Computed values

Task: estimate the DFT (r2SCAN) result for Pr₂CuAg in P4/mmm.
Answer: mean atomic volume 25.1 Å³ per atom

Task: estimate the DFT (r2SCAN) result for CaMg₂Sc₂O₆ in Cmcm.
Answer: mean atomic volume 11.0 Å³ per atom

Task: estimate the DFT (r2SCAN) result for Hf₄Ru₅In in P4/mmm.
Answer: density ρ 13.21 g/cm^3, formation energy with respect to competing phases 12 meV/atom, E_coh 6.67 eV/atom and N(E_F) 0.21 per eV per atom

Q: What does DFT (r2SCAN) give for Ru₁₅CuB₂₄ in P3m1?
A: The mean atomic volume is 9.3 Å³ per atom.

Task: estimate the DFT (r2SCAN) result for ThFe4Co in P-6m2.
Answer: mean atomic volume 15.2 Å³ per atom

Task: estimate the r2SCAN+rVV10 result for CrUSe₄ in P2₁/m.
Answer: mean atomic volume 24.6 Å³ per atom

Experiment gives ScP (Fm-3m) a volume of 18.74 Å³/atom (diffraction).
Q: What does DFT (r2SCAN) give for zinc-blende ScP?
A: The mean atomic volume is 26.0 Å³ per atom.

Q: What does the study of a defect (r2SCAN, against HSE06's band edges) give for Tl on Ge's site in Be2GeSiN4 in I-4?
A: The defect formation energy (DFE) with E_F at the center of the band gap, under defect-favoring growth conditions is 5.09 eV.

Q: What does hybrid DFT (HSE06) give for VO(AsO₄) in P2₁/c?
A: The calculated smallest direct gap is 3.99 eV and the calculated band gap with SOC is 3.98 eV.

Q: What does r2SCAN+rVV10 give for BaErAuSe₃ in Cmcm?
A: The ΔH_f is -1.74 eV/atom.

Q: What does r2SCAN+rVV10 give for Sc₄CS₂ in R3̄m?
A: The G is 58 GPa and the elastic modulus is 147 GPa.

Task: estimate the DFT-PBEsol result for Ba₇RhTa₁₆O₄₈ in P3̄1m.
Answer: mean atomic volume 15.0 Å³ per atom

Q: What does a fit to the RPA's screening (on r2SCAN's bands) give for BeGeP2 in I-42d?
A: The screening parameter μ is 1.27 Å⁻¹.

Q: What does DFT (r2SCAN) give for Ba₃WO₆ in Fm3̄m?
A: The ΔH_f is -2.83 eV/atom.

Task: estimate the DFT (r2SCAN) result for Mg₂PtSi in P6₃/mmc.
Answer: G 69 GPa and elastic modulus 170 GPa

Q: What does r2SCAN+rVV10 give for interstitial Li in Zn2TeSe in P-4m2 (remark: may include the filling of a band)?
A: The binding energy for single-Li insertion is -0.30 eV and the voltage for inserting one lithium atom is -0.30 V.